Computed values

WMoIrAg (Pmm2); rVV10; volume: 16.1 Å³/atom
MoTi2N3 (I4/mmm); DFT-r2SCAN; volume: 9.7 Å³/atom
K (Im-3m), under 2 GPa; r²SCAN+rVV10; volume: 54.5 Å³/atom [measured: K (Im-3m) at ambient pressure: volume = 75.62 Å³/atom (diffraction)]
IrO2 (P42/mnm), at 9 GPa; DFT-PBEsol; volume: 10.3 Å³/atom [measured: IrO2 (P42/mnm) at ambient pressure: volume = 10.68 Å³/atom (diffraction)]